{"compound": "MoPt2-type VPt2", "space_group": "Immm, orthorhombic", "method": "r²SCAN", "remark": "doubtful: it includes the strain energy of another functional's geometry", "formation energy [eV/atom]": -0.6, "observed": "formation enthalpy = -111.6 kJ/mol (direct synthesis calorimetry at 1473 K)"}
{"compound": "Ba2TiNbS6", "space_group": "P-3m1", "system": "(10-10) surface, 17.3 Å film", "method": "GGA-PBE", "density of states within about 0.2 eV of the Fermi level [states/eV per atom]": 0.107}